First-principles data

Task: estimate the rev-vdW-DF2 result for MnBi2GeTe5 in P3m1.
Answer: mean atomic volume 30.5 Å³/atom

Task: estimate the PBE+U result for CoKCsF5 in Cmcm.
Answer: mean atomic volume 19.9 Å³/atom

Task: estimate the DFT (PBEsol) result for ordered Cd0.5Hg0.5S0.5Te0.5 in P3m1 (-1.5% biaxial strain in the (0001) plane).
Answer: mean atomic volume 29.2 Å³/atom

Q: What does PET-OMat-S (machine-learned potential) give for Ru5Mo3 in Pmm2 (+3% biaxial strain in the (001) plane)?
A: The mean atomic volume is 15.0 Å³/atom.

Task: estimate the MACE-MPA-0 (machine-learned potential) result for Ti3Zr4TaSi8 in Pm.
Answer: mean atomic volume 16.3 Å³/atom

Q: What does PBE+D3(BJ) give for Ti2P2As3I3 in Cm (+3% uniaxial strain along [010])?
A: The mean atomic volume is 24.5 Å³/atom.

Q: What does MACE-MPA-0 (machine-learned potential) give for ordered Ba0.875Ca0.125ZrO3 in Pm-3m?
A: The mean atomic volume is 15.3 Å³/atom.

Task: estimate the DFT (PBE) result for ordered Ta0.8Nb0.2C in R-3m (-0.5% biaxial strain in the (0001) plane).
Answer: mean atomic volume 11.2 Å³/atom

Task: estimate the DFT (r2SCAN) result for In4CuAg in I422 (+2% uniaxial strain along [001]).
Answer: mean atomic volume 21.0 Å³/atom

Task: estimate the DFT (PBE) result for LiInTe2 in R3m.
Answer: mean atomic volume 34.2 Å³/atom

Task: estimate the DFT (PBEsol) result for Sr2SbCl in P4/mmm.
Answer: mean atomic volume 33.5 Å³/atom

Q: What does MACE-MPA-0 (machine-learned potential) give for Co7Fe in Fmmm (-3% biaxial strain in the (010) plane)?
A: The mean atomic volume is 10.8 Å³/atom.

Task: estimate the PW91 result for S (sulphur) in P3121 (remark: doubtful: it relaxed to a cell whose proportions differ from the given one's by over 8%).
Answer: mean atomic volume 28.0 Å³/atom
In the lab, S (Fddd) shows a volume of 26.15 Å³/atom (293 K, diffraction).

Q: What does PET-OMat-S (machine-learned potential) give for Rb2PtC2 in P-3m1?
A: The mean atomic volume is 27.1 Å³/atom.
Experiment gives Rb2PtC2 (P-3m1) a volume of 26.08 Å³/atom (diffraction).

Task: estimate the SevenNet-l3i5 (machine-learned potential) result for TiPbO2S in P4/mmm.
Answer: mean atomic volume 15.6 Å³/atom

Task: estimate the DFT (PBE) result for PtZrSi in Pnma.
Answer: mean atomic volume 16.6 Å³/atom
In experiments on it, the volume is 16.17 Å³/atom (295 K, diffraction).

Task: estimate the DFT (PBE) result for ordered Na0.5Li0.5Ta0.5Nb0.5O3 in R3.
Answer: mean atomic volume 11.7 Å³/atom

Task: estimate the PET-OMat-S (machine-learned potential) result for GaAgY2 in P4/mmm.
Answer: mean atomic volume 23.6 Å³/atom

Q: What does r2SCAN+rVV10 give for 1T-platinum(IV) selenide in P-3m1 (remark: doubtful: it relaxed to a cell whose proportions differ from the given one's by over 8%)?
A: The mean atomic volume is 21.3 Å³/atom.
In the lab, PtSe2 (P-3m1) shows a volume of 20.18 Å³/atom (diffraction).

Task: estimate the DFT (PBEsol) result for TiSc2SrO6 in R32.
Answer: mean atomic volume 12.4 Å³/atom

Task: estimate the r2SCAN+D3(BJ)+SOC result for MoTiN2 in P-6m2.
Answer: mean atomic volume 9.6 Å³/atom

Task: estimate the SevenNet-0 (machine-learned potential) result for Ca3AsPO8 in R3m.
Answer: mean atomic volume 12.5 Å³/atom

Task: estimate the r2SCAN+rVV10 result for RuFe in P4/mmm (-1% uniaxial strain along [100]) (remark: doubtful).
Answer: mean atomic volume 11.7 Å³/atom

Q: What does vdW-DF-C09 give for GeZnO2 in P3m1?
A: The mean atomic volume is 14.0 Å³/atom.